{"compound": "indium gallium arsenide (InGa5As6)", "space_group": "#156", "system": "Ge_Ga defect (site 2 of 5), 1 in 20", "method": "r²SCAN", "lattice parameter a [Å]": 4.063, "c [Å]": 20.04, "doped-site bond distance d_avg, averaged over the 4 nearest neighbours [Å]": 2.510, "change in cell volume per atom [%]": 0.810}
{"compound": "β-digallium triselenide", "method": "GGA-PBEsol", "lattice parameter a [Å]": 6.663, "b-axis lattice constant [Å]": 11.66, "c [Å]": 6.654, "D_calc [g cm⁻³]": 5.111, "mean distance to the closest neighbouring atom [Å]": 2.400, "conventional unit cell angle β [deg]": 108.9, "experiment": "a = 6.661, b = 11.652, c = 6.649 Å (X-ray powder diffraction, on the paper's own axes)"}
{"compound": "Ge2N4Si", "space_group": "#9", "system": "In_Ge defect (site 1 of 2), 1 in 8", "method": "GGA-PBEsol", "lattice parameter a [Å]": 6.779, "b-axis lattice constant [Å]": 9.574, "c [Å]": 5.848, "doped-site bond distance d_avg, averaged over the 4 nearest neighbours [Å]": 2.059, "change in cell volume per atom [%]": 3.401}
{"compound": "vanadium(III) oxide chloride", "space_group": "#59", "method": "r2SCAN+D3(BJ)", "lattice parameter a [Å]": 3.321, "b-axis lattice constant [Å]": 3.750, "c [Å]": 7.854, "D_calc [g cm⁻³]": 3.477, "mean distance to the closest neighbouring atom [Å]": 2.097, "average spacing between adjacent layers [Å]": 7.854, "experiment": "a = 3.78, b = 3.3, c = 7.91 Å (orthorhombic layered oxyhalide (FeOCl type), on the paper's own axes), density 3.45 g/cm³ (TiOCl type, single crystal, calculated from lattice constants, X-ray)"}
{"compound": "D019 Co3W", "space_group": "#194", "method": "GGA-PBEsol", "lattice parameter a [Å]": 5.055, "c [Å]": 4.052, "D_calc [g cm⁻³]": 13.36, "mean distance to the closest neighbouring atom [Å]": 2.471, "separation of the closest pair of atoms [Å]": 2.454, "experiment": "a = 5.12, c = 4.12 Å (DO19)"}
{"compound": "AlGa2NP2", "space_group": "#156", "method": "GGA-PBEsol", "lattice parameter a [Å]": 3.640, "c [Å]": 9.003, "D_calc [g cm⁻³]": 3.897, "mean distance to the closest neighbouring atom [Å]": 2.157, "separation of the closest pair of atoms [Å]": 1.951}
{"compound": "Al2GaP2Sb", "space_group": "#156", "method": "GGA-PBEsol", "lattice parameter a [Å]": 4.016, "c [Å]": 9.919}
{"compound": "gallium aluminum phosphide (Ga3AlP4)", "space_group": "#25", "method": "GGA-PBEsol", "lattice parameter a [Å]": 3.852, "b-axis lattice constant [Å]": 7.707, "c [Å]": 5.440}
{"compound": "C2SiTi", "space_group": "#156", "method": "GGA-PBE", "lattice parameter a [Å]": 3.201, "c [Å]": 10.65, "D_calc [g cm⁻³]": 3.513, "mean distance to the closest neighbouring atom [Å]": 1.947, "separation of the closest pair of atoms [Å]": 1.899}
{"compound": "indium aluminum oxide (InAlO3)", "space_group": "#161", "system": "Zn_Al defect, 1 in 8", "method": "GGA-PBEsol", "lattice parameter a [Å]": 5.175, "c [Å]": 13.47, "doped-site bond distance d_avg, averaged over the 6 nearest neighbours [Å]": 2.068, "change in cell volume per atom [%]": 1.955}
{"compound": "scandium aluminum nitride (Sc2AlN3)", "space_group": "#164", "method": "GGA-PBE", "lattice parameter a [Å]": 3.102, "c [Å]": 7.544, "D_calc [g cm⁻³]": 4.197, "mean distance to the closest neighbouring atom [Å]": 2.172, "mean bond length at the Al site for 6-fold coordination [Å]": 2.120}
{"compound": "yttrium scandium gallium nitride (YSc3Ga2N6)", "space_group": "#25", "method": "GGA-PBE", "lattice parameter a [Å]": 3.186, "b-axis lattice constant [Å]": 4.618, "c [Å]": 9.471, "D_calc [g cm⁻³]": 5.330, "mean distance to the closest neighbouring atom [Å]": 2.206, "mean bond length at the Sc site for 6-fold coordination [Å]": 2.261}
{"compound": "gallium aluminum antimonide (Ga3AlSb4)", "space_group": "#6", "method": "GGA-PBE", "lattice parameter a [Å]": 10.47, "b-axis lattice constant [Å]": 4.393, "c [Å]": 10.48}
{"compound": "SnGeSe2", "system": "sheet", "method": "GGA-PBE", "lattice parameter a [Å]": 4.104, "b-axis lattice constant [Å]": 4.436, "mean distance to the closest neighbouring atom [Å]": 2.625, "height difference Δz between the highest and lowest atoms [Å]": 2.692, "mean bond length at the Ge site for 3-fold coordination [Å]": 2.639}
{"compound": "cesium sodium aluminum chloride (Cs2NaAlCl6)", "space_group": "#225", "system": "Cu_Na defect, 1 in 4", "method": "GGA-PBEsol", "lattice parameter a [Å]": 10.22, "doped-site bond distance d_avg, averaged over the 6 nearest neighbours [Å]": 2.908, "change in cell volume per atom [%]": 0.601}
{"compound": "Hg2Zn4Se5Te", "space_group": "P3m1", "system": "Tl substituting for Hg (next to 4 Se), 16.7% Tl", "method": "r²SCAN", "lattice parameter a [Å]": 4.150, "c [Å]": 20.98, "doped-site bond distance d_avg, averaged over the 4 nearest neighbours [Å]": 2.811, "change in cell volume per atom [%]": 0.985}